Computed values

Q: What does DFT (PBEsol) give for Mg2ZrO4 [Imma] (+1% uniaxial strain along [010])?
A: The cell parameter a is 6.044 Å, the b-axis lattice constant is 6.369 Å, the lattice parameter c is 8.604 Å, the mass density is 4.087 g/cm^3, the mean distance to the closest neighbouring atom is 2.039 Å and the shortest center-to-vertex distance in the O coordination polyhedron is 2.016 Å.

Q: What does PBE+D3(BJ) give for NbW3S7Se [Pm] (+1.5% uniaxial strain along [010])?
A: The cell parameter a is 5.539 Å, the b-axis lattice constant is 3.255 Å, the lattice parameter c is 12.04 Å, the mass density is 7.250 g/cm^3, the mean distance to the closest neighbouring atom is 2.422 Å and the shortest center-to-vertex distance in the S coordination polyhedron is 2.400 Å.

Task: estimate the DFT (PBE) result for Zr2TaC3 [I4/mmm].
Answer: cell parameter a 3.273 Å, lattice parameter c 13.86 Å, mass density 8.934 g/cm^3 and mean distance to the closest neighbouring atom 2.269 Å

Q: What does DFT (r2SCAN) give for RuCo3NiSi10 [Imm2] (+3% biaxial strain in the (001) plane)?
A: The cell parameter a is 3.890 Å, the b-axis lattice constant is 5.608 Å, the lattice parameter c is 18.38 Å, the mass density is 5.115 g/cm^3, the mean distance to the closest neighbouring atom is 2.319 Å and the shortest center-to-vertex distance in the Co coordination polyhedron is 2.299 Å.

Q: What does DFT (PBE) give for CoNi2Cu4 [Imm2] (+1.5% uniaxial strain along [010])?
A: The cell parameter a is 2.491 Å, the b-axis lattice constant is 3.691 Å, the lattice parameter c is 17.55 Å, the mass density is 8.859 g/cm^3, the mean distance to the closest neighbouring atom is 2.469 Å and the shortest center-to-vertex distance in the Co coordination polyhedron is 2.456 Å.

Q: What does DFT (PBEsol) give for lanthanum ferrite (LaFeO3) [R-3c] (at 4 GPa)?
A: The cell parameter a is 5.396 Å, the lattice parameter c is 13.00 Å, the mass density is 7.379 g/cm^3, the mean distance to the closest neighbouring atom is 2.021 Å, the shortest center-to-vertex distance in the O coordination polyhedron is 1.913 Å and the maximum first-shell O–neighbour separation r_max is 1.913 Å.
Measurements on LaFeO3 (orthorhombic perovskite, Pbnm setting, Pnma) at ambient pressure find a density of 6.656 g/cm³ (X-ray density).

Task: estimate the DFT (PBE) result for Y2GaAsN4 [P3m1] (at 3 GPa).
Answer: cell parameter a 3.756 Å, lattice parameter c 10.04 Å, mass density 5.126 g/cm^3, mean distance to the closest neighbouring atom 2.056 Å and average As-site bond length (4 nearest neighbors) 2.105 Å

Task: estimate the DFT (PBEsol) result for CuAu-type NbIr.
Answer: cell parameter a 2.839 Å, lattice parameter c 3.859 Å, mass density 15.22 g/cm^3 and mean distance to the closest neighbouring atom 2.785 Å
Experimentally, it has a = 2.85, c = 3.861 Å (diffraction) and a density of 15.2 g/cm³ (L1_0).

Task: estimate the DFT (r2SCAN) result for Ni8Ge3Si [Pmm2] (+0.75% uniaxial strain along [010]).
Answer: cell parameter a 3.950 Å, b-axis lattice constant 5.048 Å, lattice parameter c 6.832 Å, mass density 8.722 g/cm^3, mean distance to the closest neighbouring atom 2.346 Å and shortest center-to-vertex distance in the Ge coordination polyhedron 2.271 Å

Q: What does DFT (PBEsol) give for BiAlS3 [R3c] (at 0.5 GPa)?
A: The cell parameter a is 6.608 Å, the lattice parameter c is 16.48 Å, the mass density is 5.310 g/cm^3 and the mean distance to the closest neighbouring atom is 2.457 Å.

Task: estimate the DFT (PBEsol) result for Li2AgHF2 [P-3m1].
Answer: cell parameter a 2.909 Å, lattice parameter c 8.161 Å, mass density 4.462 g/cm^3, mean distance to the closest neighbouring atom 2.083 Å, shortest center-to-vertex distance in the H coordination polyhedron 2.059 Å and maximum first-shell H–neighbour separation r_max 2.059 Å

Task: estimate the DFT (PBE) result for In6Se7 [P2_1/m] (-1% uniaxial strain along [100]).
Answer: cell parameter a 9.523 Å, b-axis lattice constant 4.152 Å, lattice parameter c 18.15 Å, mass density 5.848 g/cm^3, mean distance to the closest neighbouring atom 2.754 Å and shortest center-to-vertex distance in the In coordination polyhedron 2.678 Å
Experimentally, In6Se7 (P21/m) has a = 9.433 Å (on the paper's own axes).